First-principles data

* Ta3HfSi2 (Fmm2), compare: mixture: RPBE RPBE band gap 0.00 eV
* Li2Pb2S3 (C2/m), neutral S vacancy, S-rich: HSE06+D3 defect formation enthalpy ΔHf 2.91 eV
* Cu2ZnSiSe3S (Cm): DFT-r2SCAN total magnetic moment per atom 0.00 Bohr magnetons per atom
* GeTe3 (001) surface (Pmm2): r2SCAN+rVV10 surface energy 0.31 J/m^2
* Al2Gd3 (P42/mnm): DFT-r2SCAN spin polarization of the current (negative for minority spin) 47 %, lowest plasma frequency ωp along any direction 1.62 eV, intraband plasma frequency maximised over crystal directions 2.27 eV, ρλ product 40.0 10⁻¹⁶ Ω m², ρλ figure of merit along the optimum axis 30.5 10⁻¹⁶ Ω m², product of bulk resistivity and mean free path along the least favourable axis 47.5 10⁻¹⁶ Ω m²
* Ag3PSe4 (Pmn21): DFT-r2SCAN formation energy from the elements -0.16 eV/atom
* Pt2V4CN (P-3m1): DFT-r2SCAN mass density 11.05 g/cm3, formation energy with respect to competing phases 46 meV/atom, E_coh 6.10 eV/atom, Fermi-level density of states 0.62 per eV per atom
* FeScB4 (Pbam): DFT-r2SCAN mass density 4.66 g/cm3, formation energy with respect to competing phases -21 meV/atom, E_coh 6.21 eV/atom, Fermi-level density of states 0.25 per eV per atom
* chalcopyrite BeGeP2: DFT-HSE06 valence-band Nv*K* at the HSE06 level 1.7, HSE06 hole effective mass along the lightest direction 0.43 m0, largest eigenvalue of the HSE06 hole effective mass tensor 0.47 m0, smallest HSE06 direct gap between the top two valence bands near the band edge 0.02 eV, assured hole Fermi surface complexity factor (HSE06) 1.7, assured hole DOS mass mdh calculated with the HSE06 hybrid functional 0.63 m0
* CdHgSeS (R3m), Li interstitial: the study of a defect (r2SCAN, against HSE06's band edges) defect formation enthalpy at mid-gap EF under the growth conditions most favourable to the defect -0.04 eV, interstitial formation energy at mid-gap (elemental reference) -2.00 eV
* orthorhombic terbium cobaltite: DFT-HSE06 (remark: 4f levels left out) computed Eg 3.13 eV
* RhNbP (012) surface (Pnma): DFT-r2SCAN surface energy 2.01 J/m^2
* o-YMO: r2SCAN+U modulus of elasticity in shear 78 GPa, Young's modulus of elasticity 204 GPa
* VLiSiO4 (Pnma), neutral Si vacancy: r2SCAN+U M_tot(with vacancy) − M_tot(pristine) -4 μB
* TeSe (P3121): HSE06 with spin-orbit coupling computed Eg 0.86 eV; vs experiment: Se0.5Te0.5 (alloy, P3121): optical gap = 0.75 eV (approximate, nominal composition, optical absorption)
* La3Ni2B2N3 (I4/mmm): DFT-r2SCAN cell volume per atom 14.1 Å3/atom; vs experiment: volume = 14.30 Å³/atom (diffraction)
* V3CrIr4 (P4/mmm): DFT-r2SCAN cell volume per atom 13.7 Å3/atom
* CuPdHf4 (001) surface (P4/mmm): DFT-r2SCAN E_vac − EF 4.48 eV
* Nd3SbSe2 (Immm): DFT-r2SCAN (remark: 4f moments left out) total magnetic moment per atom 0.00 Bohr magnetons per atom
* Ru7B3 (P63mc): DFT-PBEsol total magnetic moment per atom 0.00 Bohr magnetons per atom
* Cu5Ni (P-3m1): DFT-r2SCAN mass density 9.27 g/cm3, formation energy with respect to competing phases 11 meV/atom, E_coh 4.01 eV/atom, Fermi-level density of states 0.40 per eV per atom
* CoPt4 (I4/mmm): DFT-r2SCAN (remark: the magnetic order is undecided) largest site-resolved magnetic moment 2.27 μB, net magnetization 0.54 T, abs(P(EF)) 39 %, energy by which FM order is favored over the best competing order 6 meV per magnetic atom
* InGaN2 (I-42d): the study of doping limits (r2SCAN, against HSE06's band edges) E_CBM − E_pin for n-type doping -2.17 eV, p-type Fermi level limit above Ev 0.06 eV
* orthorhombic perovskite lanthanum manganite (210) surface: DFT-r2SCAN surface energy 1.28 J/m^2